AuAlO2 in R-3m by MACE-MPA-0 (machine-learned potential) → mean atomic volume 11.5 Å³/atom
Hf3ZrNb2N6 in P3m1, neutral vacant Hf site (site 1 of 3), 36-atom supercell, referenced to the pure elements by SevenNet-0 (machine-learned potential) → ΔE_f 2.32 eV
Ag5CuSn2 in Pmm2 by PBE → formation enthalpy 0.02 eV atom⁻¹
Au4PbSiP4 in Amm2 by PBEsol (remark: doubtful: the cell and its end members may not have kept one structure) → mixing energy relative to Au2PbP2 and Au2SiP2 in the Cmcm structure -16.43 meV atom⁻¹
AgCd2CCl in Pm by r2SCANh → calculated largest spacing between adjacent energy levels near the Fermi level 1.814 eV, calculated highest occupied to lowest unoccupied eigenvalue gap 1.814 eV
W4Se5Te3 in P3m1, P substituting for Se (site 2 of 5), 6.67% P by PBE+D3(BJ) → unit-cell edge length a 3.362 Å, unit-cell parameter c 26.08 Å, mean dopant-site bond length (CN = 3) 2.408 Å, atomic volume change ΔΩ/Ω_0 -0.613 %
InI, sheet by rSCAN → electron affinity χ 2.71 eV
Cd4TeS3 in P-43m by PBEsol → maximum phonon frequency at Γ (simulation cell) 264.6 cm⁻¹, mixing energy relative to CdS and CdTe in the F-43m structure 30.13 meV atom⁻¹
Ni2GeSi(001) in P2_1/m, film 11.3 angstroms in thickness by PBEsol → mean nearest-neighbor separation 2.287 Å, distance between the top and bottom atomic planes of the slab 10.18 Å, minimum interatomic distance 2.251 Å
Ga2TeSe, ultrathin sheet by PBE0@PBE → calculated E_gap 2.71 eV
K2NiO2 in I4/mmm, under -1% of biaxial strain in the (001) plane by r2SCAN+rVV10 → largest on-site spin moment 1.292 Bohr magnetons
Ba2NbTiO6 in P4/mmm, Sb substitutional on Ti, 1/4 substitution by PBEsol → density of states within about 0.4 eV of the Fermi energy 0.165 states/eV per atom
rutile-type tungsten dioxide(100), film 7.5 angstroms in thickness by PBE → E_surf 1.56 J m⁻²
galena (PbS) in Fm-3m by r2SCAN → mean atomic volume 26.4 Å³/atom; vs experiment: volume = 26.06 Å³/atom (250 K, diffraction)
ZrSe2 in P63/mmc, sheet, 1 layer by LDA → electron affinity χ 5.82 eV; vs experiment: ZrSe2 (P-3m1): electron affinity = 5.02 eV ((001) face, photoemission threshold minus known band gap)
Mo4Se7S in R3m, ultrathin sheet, 2-layer by rev-vdW-DF2 (remark: doubtful) → electron affinity χ 4.10 eV
4H-zinc sulfide(11-20), film 9.6 angstroms in thickness by HSE06@PBE → electron affinity χ 3.37 eV; vs experiment: ZnS (phase not stated): electron affinity = 3.9 eV (300 K)
Cu3Co3S4Se2 in P3m1, Cl substitutional on Se (3-fold site), 16.7% Cl substitution by rVV10 (remark: doubtful) → total spin magnetic moment of the cell 4.59 Bohr magnetons
Mg2CdZnS3O in Pm by PBEsol → aggregate compressional wave velocity V_P 5.299 km s⁻¹, polycrystalline transverse sound velocity 2.431 km s⁻¹, θ_D^el 302.9 K
PbSn4Se5(100) in I4/mmm, film 8.5 angstroms in thickness by PBEsol → calculated smallest valence-to-conduction band gap at the same k-point 0.714 eV
B2 CoFe by r2SCAN (remark: doubtful) → density of states within about 0.4 eV of the Fermi energy 0.352 states/eV per atom, spin polarisation in the vicinity of the Fermi level -22.80 %
Ti3S5Se, ultrathin sheet by RPBE → electron work function 5.52 eV
YCuAs2(100) in P4/nmm, film 3.9 angstroms in thickness by PBEsol → electron work function 4.38 eV
PtSSe, As substitutional on S in a sheet, 25% As substitution by PBEsol (remark: doubtful) → electron work function 5.69 eV